Simulation summary

Q: What does PBEsol give for infinite-layer NiLaO₂ (remark: doubtful)?
A: The largest local spin magnetic moment μ_spin is 0.119 Bohr magnetons.

Task: estimate the HSE06 result for SnHgCu₂S₄ (I4̄2m) (pressurized to 8 GPa).
Answer: calculated electronic band gap 0.92 eV
When SnHgCu2S4 (I-42m) at ambient pressure is measured, the band gap is 0.9 eV (powder, diffuse reflectance).

Task: estimate the MEAM (force field) result for CuPt₅ (P4/mmm).
Answer: energy relative to the Cmmm phase 33.60 meV/atom

Task: estimate the PBEsol result for IrCoRhV (Pmmm) (+1.6% equibiaxial strain in (001), other strain components zero).
Answer: DOS within ~0.2 eV of EF 0.672 states/eV per atom, average electron speed at the Fermi level 3.878 10⁵ m/s, E(ε) − E(0) 13.22 meV/atom and average in-plane stress (tensile positive) 10.19 GPa

Q: What does evGW0@r²SCAN give for C6H16O14 (P-1)?
A: The calculated electronic band gap is 8.21 eV.

Task: estimate the SevenNet-0 (machine-learned potential) result for PbCu₄SiS₄Se₂ (Cm) (biaxial ε∥ = -2.4%, (001) plane).
Answer: E(ε) − E(0) 5.756 meV/atom and average in-plane stress (tensile positive) -1.878 GPa

Task: estimate the rVV10 result for C18H8N4O2 (C2/m) (at 2 GPa) (remark: doubtful).
Answer: electron effective mass m* 1.21 m_0

Task: estimate the AK13 result for Al₄In₃P₄As₃ (R3m) (pressurized to 1.5 GPa).
Answer: calculated electronic band gap 1.85 eV

Task: estimate the SOGGA11 result for In₆PAs₅ (C222) (biaxial ε∥ = +1%, (100) plane).
Answer: E(ε) − E(0) 0.829 meV/atom and average in-plane stress (tensile positive) 0.494 GPa

Task: estimate the B1WC result for C₁₄H₁₆Cl₂N₂O₆ (P1̄) (pressurized to 8 GPa).
Answer: calculated electronic band gap 2.38 eV

Task: estimate the PBEsol result for Al₅CoRu₅Nb (I4̄m2) (pressurized to 12 GPa).
Answer: calculated electronic band gap 0.00 eV

Q: What does r²SCAN+D3(BJ) give for C₂₂H₁₂S₂ (P2₁)?
A: The smallest first-neighbour distance of carbon is 1.083 Å and the distance from C to its farthest first-shell neighbor is 1.439 Å.

Q: What does rev-vdW-DF2 give for copper(I) cyanide (CuCN) (R3m)?
A: The C44 is -0.49 GPa.

Task: estimate the HSE06+D3 result for Pt₂ZrSe₆ (C2/m) (biaxial ε∥ = -1.2%, (001) plane) (remark: doubtful).
Answer: electron effective mass m* 0.54 m_0

Task: estimate the LAK result for Ga3Al2P4Sb (R3m).
Answer: ΔEf -0.52 eV/atom

Task: estimate the PBEsol result for La4SnAsTe2 (P2/m).
Answer: DOS within ~0.2 eV of EF 0.370 states/eV per atom